Calculations on platinum-site germanium in PtTe (R-3m) (substitution level 1/14) with HSE (remark: doubtful: it includes the strain energy of another functional's geometry) yield an energy of substitution of 1.41 eV. Calculations on iron-site tungsten in Heusler FeCo2Si (substitution level 1/8) with SevenNet-l3i5 (machine-learned potential) yield an energy of substitution of 0.93 eV. With PBEsol+DMFT, we obtain for VPt3 (P63/mmc) a maximum dynamically screened moment of a d shell in the paramagnetic state of 0.654 μB and a largest unscreened (instantaneous) d-shell local moment of 1.972 μB. Calculations on the (11-20) surface of Cs4KH5 (R-3m) (4.3 Å film) with LDA yield a γ_surf of 0.28 J/m². Calculations on ZnCu2Au (Pmm2) with r²SCAN yield a mean density of states in a window of roughly ±0.4 eV centred on EF of 0.278 states/eV per atom. Calculations on AgCuSc2Ba2Se6 (Pm) with HSE yield a cell volume per atom of 25.6 Å³/atom. Calculations on ordered In0.75Ga0.25Te0.25S0.75 (Pm) with r²SCAN yield a lattice parameter a of 4.898 Å, a cell parameter along the b axis of 4.003 Å and a lattice parameter c of 10.68 Å. Calculations on gallium-site antimony in WZ gallium arsenide (substitution level 1/18) with HSE (remark: doubtful) yield a calculated width of the largest electronic gap close to EF of 0.465 eV and a total magnetization of the cell of 0.000 μB. When undoped GaAs (F-43m) is measured, the band gap is 1.42 eV (296 K, photoluminescence peak). Calculations on a (11-20)-oriented surface of Co3RhRu3 (R3m) (5.2 Å slab) with PET-OMat-S (machine-learned potential) yield a γ_surf of 2.48 J/m². Calculations on a neutral arsenic self-interstitial in ordered AlP0.875As0.125 (Pm) (32-atom supercell, referenced to the pure elements) with r²SCAN yield an E_form of 4.41 eV. Calculations on the (11-20) surface of YH2Cl (P6/mmm) (7.6 Å film) with r²SCAN yield a calculated electronic band gap of 2.31 eV. With GGA-PBEsol, we obtain for copper-site zinc in CuCo7 (Fm-3m) (substitution level 1/4) an energy of substitution of -0.16 eV.